| crystal | symmetry | system | theory | remark | result | measured |
|---|---|---|---|---|---|---|
| Mg3Hf2In3 | P4/mmm | - | r2SCAN | - | magnetization M 0.00 Bohr magnetons per atom | - |
| Y12Ni6Ag (110) | Im-3 | - | r2SCAN | on (110), C next to Y, H to Ni and Y | activation barrier E_a for CH4(ads) dissociation calculated with the r2SCAN functional 0.82 eV; r2SCAN E_act for surface dissociation of CH4 (gas-phase initial state) 0.623 eV; E_ads(dissociated CH4, adjacent fragments, r2SCAN) -1.19 eV; transition-state energy E_TS for dissociative adsorption of CH4 (r²SCAN) 0.62 eV | - |
| Ag6CdCl8 | Fm-3m | - | r2SCAN+rVV10 | - | formation energy per atom -0.82 eV atom⁻¹ | - |
| A15 Cr3Si | - | no spin | r2SCAN | - | shear modulus 170 GPa; Young's modulus 422 GPa | Cr3Si (Pm-3n): shear modulus 137 GPa, Young's modulus 351 GPa |
| Pd2Ag2Zn (001) | I4/mmm | - | r2SCAN | - | meta-GGA (r2SCAN) adsorption energy for *H 0.18 eV; meta-GGA (r2SCAN) adsorption energy for *S -0.796 eV; r2SCAN-calculated ΔΔE_ads(H − S) 0.98 eV | - |
| Cu2MgSnTe4 | I-42m | interstitial Zn | the study of a defect (r2SCAN+rVV10, against HSE06's band edges) | - | E_form (mid-gap Fermi level, growth conditions favoring the defect) 2.09 eV; formation energy of the interstitial with the Fermi level at midgap, referenced to the pure element 1.24 eV | - |
| Cr5Te4Se4 | C2/m | - | r2SCAN | - | calculated bandgap 0.00 eV | - |
| As4S4 | C2/c | - | r2SCAN | - | bulk modulus B_0 7 GPa | bulk modulus 10.9 GPa (single crystal, high-pressure single-crystal X-ray diffraction) |
| Al8SbAs7 | F-43m | - | r2SCAN+rVV10 | - | mean atomic volume 23.5 Å³/atom | - |
| Ti2InN | P63/mmc | (10-10) surface | the study of adsorption in BEEF-vdW (on RPBE's structures) | - | BEEF-vdW ensemble spread of the H* binding energy 0.11 eV | - |
| ScRuGe (20-21) | P-62m | - | r2SCAN+rVV10 | - | surface energy 2.21 J m-2 | - |
| ScNiGa2 | Cmcm | - | r2SCAN | - | shear modulus 69 GPa; Young's modulus 174 GPa | - |